EAM (force field) run on hcp Ni in #194 finished: volume per atom = 11.0 A^3/atom; vs experimental value: Ni (Fm-3m): volume = 10.94 Å³/atom (293 K, diffraction)
LDA run on 4H-SiC in #186, +0.75% (0001) biaxial strain finished: volume per atom = 10.4 A^3/atom; vs experimental value: unstrained SiC (24-layer polytype, R3m): volume = 10.37 Å³/atom (diffraction)
SevenNet-0 (machine-learned potential) run on MnSbTe₃ in #12 (remark: doubtful: it includes the strain energy of another functional's geometry) finished: E_f = -0.11 eV atom⁻¹
HSE06@PBE run on rutile HfO₂ finished: computed direct gap E_g,dir = 5.821 eV; vs experimental value: HfO2 (monoclinic, P21/c): smallest direct gap = 5.61 eV (powder, 300 K, diffuse reflectance)
PBEsol0 run on ordered AlAs₀.₅Sb₀.₅ in #156, keeping the Ga₂AsSb lattice finished: computed direct gap E_g,dir = 1.605 eV
PBEsol run on K₂MgH₄ in #139, (001) plane strained biaxially by +3.6%, remaining dimensions unchanged finished: computed E_g = 3.20 eV
PBE run on In₂GaAlN₄ in #8, -1% (001) biaxial strain finished: lattice parameter a = 12.25 Å, length of lattice vector b = 3.327 Å, c = 5.889 Å, mass density = 5.957 g cm⁻³, mean nearest-neighbour (NN) spacing = 1.986 Å, minimum distance from Al to its nearest neighbors = 1.887 Å
PBE run on zincblende InSb, at a pressure of 4 GPa finished: volume per atom = 33.5 A^3/atom; vs experimental value: InSb (F-43m) at ambient pressure: volume = 34.12 Å³/atom (diffraction)